First-principles data

PbCdSeTe [R3m] (-1.6% uniaxial strain along [0001]) was studied in revTPSS, where its V/N equals 28 Å3/atom. Within PET-OMat-S (machine-learned potential), TiMoN₂ [Pmm2] (+2% biaxial strain in the (100) plane) is found to have a V/N of 10 Å3/atom. Within PET-OMat-S (machine-learned potential), SiC [Imm2] (-3% biaxial strain in the (001) plane) is found to have a V/N of 11 Å3/atom. When unstrained SiC (24-layer polytype, R3m) is measured, the volume is 10.37 Å³/atom (diffraction). Within SevenNet-0 (machine-learned potential), rhodochrosite (MnCO₃) [R-3c] is found to have a V/N of 11 Å3/atom. As measured, MnCO3 (R-3c) has a volume of 10.29 Å³/atom (295 K, diffraction). ordered WGe₀.₅Si₀.₅O₄ [Pmmm] was studied in rev-vdW-DF2, where its V/N equals 10 Å3/atom. Within rigid-ion Morse (force field), pyrite-type SnO₂ [Pa-3] is found to have a V/N of 11 Å3/atom. Measurements on SnO2 (P42/mnm) find a volume of 11.91 Å³/atom (diffraction). RuSi₂ [Fm-3m] was studied in r2SCAN, where its V/N equals 15 Å3/atom. GeHf₂O₆ [C222] (-1% biaxial strain in the (100) plane) was studied in PBE, where its V/N equals 22 Å3/atom. Within PBE+D3(BJ), Zn2AsBr [P2] (-1.6% biaxial strain in the (001) plane) is found to have a V/N of 22 Å3/atom. Within r2SCAN, ordered Sn₀.₁₂₅Ge₀.₁₂₅Si₀.₇₅ [R3m] (at 3 GPa) is found to have a V/N of 21 Å3/atom. Within r²SCAN+D3(BJ), ordered W₀.₅Mo₀.₅S₀.₅Se₁.₅ [P3m1] is found to have a V/N of 20 Å3/atom. K₂PbBrF₆ [Fm-3m] was studied in r2SCAN, where its V/N equals 22 Å3/atom. Within PBEsol, Mo6PtAl [Pm-3] (-1.6% biaxial strain in the (110) plane) is found to have a V/N of 15 Å3/atom. Within SevenNet-l3i5 (machine-learned potential), BCT-ZnO (at 3 GPa) is found to have a V/N of 13 Å3/atom. Experiment gives ZnO (P63mc) at ambient pressure a volume of 11.90 Å³/atom (293 K, diffraction). HfSi₂N₄ [R3m] (-1% biaxial strain in the (11-20) plane) was studied in PBEsol, where its V/N equals 10 Å3/atom. Within PBEsol, NbTiO₄ [P4/mmm] (-0.8% uniaxial strain along [001]) is found to have a V/N of 10 Å3/atom. LiZrAu2 [Fm-3m] (at 2 GPa) was studied in PET-OMat-S (machine-learned potential), where its V/N equals 18 Å3/atom. BiSbTe₃ [P3m1] (at 1 GPa) was studied in r²SCAN+D3(BJ), where its V/N equals 33 Å3/atom. SnBr₂ [P4₂/mnm] was studied in SCAN, where its V/N equals 36 Å3/atom. Within PBE, K₂NaGaP₂ [Ibam] (-3% uniaxial strain along [010]) is found to have a V/N of 26 Å3/atom. In experiments on unstrained K2NaGaP2 (Ibam), the volume is 25.56 Å³/atom (diffraction). Within PET-OMat-S (machine-learned potential), ZnGaAl [R-3m] is found to have a V/N of 18 Å3/atom. In₃P₂As [P3m1] was studied in r2SCAN, where its V/N equals 27 Å3/atom. Within vdW-DF-cx, rock-salt TiC [Fm-3m] is found to have a V/N of 10 Å3/atom. In experiments on it, the volume is 10.13 Å³/atom (diffraction). Within PBE, ordered GeHf₀.₅Ti₀.₅O₃ [I4mm] (at 6 GPa) is found to have a V/N of 13 Å3/atom. TaNb₂C₃ [C2/m] (C2/m order with 50% unlike pairs) was studied in PBEsol, where its V/N equals 11 Å3/atom. LaIn₃ [Pm-3m] was studied in PET-OMAD-S (machine-learned potential), where its V/N equals 26 Å3/atom. ScLuAl₂O₆ [P2₁/c] (at 9 GPa) was studied in r2SCAN, where its V/N equals 10 Å3/atom. Within MACE-MPA-0 (machine-learned potential), ordered Sn₀.₅Si₀.₅O₂ [P2₁] is found to have a V/N of 18 Å3/atom. Within SevenNet-0 (machine-learned potential), ordered Ge₁.₅Si₁.₅N₄ [R-3m] (+1.5% biaxial strain in the (0001) plane) is found to have a V/N of 10 Å3/atom. Within PBE, CdZnTe2 [P3m1] (+2% biaxial strain in the (0001) plane) is found to have a V/N of 34 Å3/atom. GaBNAs [P-6m2] (+2% uniaxial strain along [11-20]) was studied in r²SCAN+D4, where its V/N equals 16 Å3/atom. Rb₄GeS₄ [P-43m] (-3% biaxial strain in the (001) plane) was studied in SevenNet-0 (machine-learned potential), where its V/N equals 33 Å3/atom.